Calculated properties

Crystal; Space group; Case; Theory; Remark; Top optical phonon [cm-1]; experiment
aluminium diboride; P6/mmm, hexagonal; -; DFT-HSE06; without LO-TO splitting; 1014; highest zone-centre phonon 980 cm⁻¹ (hexagonal AlB2-type, Raman scattering)
Hg4SSeTe2; R3m, rhombohedral; -; Stillinger-Weber (force field); without LO-TO splitting; 324; -
Sn3MnO; Pm-3m; -; DFT-HSE06; without LO-TO splitting; 100; -
Nb2Al; I4/mmm, tetragonal; -; DFT-PBEsol; without LO-TO splitting; 313; -
Sr2Cu2Zn; Immm, orthorhombic; -; DFT-PBEsol; without LO-TO splitting; 222; -
Fe3CoNi2; P4/mmm; -; EAM (force field); without LO-TO splitting; 297; -
ScAgZnAl; F-43m, cubic; +2% biaxial strain in the (001) plane; MACE-MPA-0 (machine-learned potential); without LO-TO splitting; 235; -
ScIn2AlN4; R-3m, rhombohedral; -; PET-MAD-S 1.6 (machine-learned potential); without LO-TO splitting; 690; -